How well do first-principles methods describe SmFeGe2O7 (P21/c)?

### Volume
| source | value | notes |
|---|---|---|
| r²SCAN+U | 12.41 Å³/atom | calculated |
| expt. | 12.37 Å³/atom | 300 K, diffraction |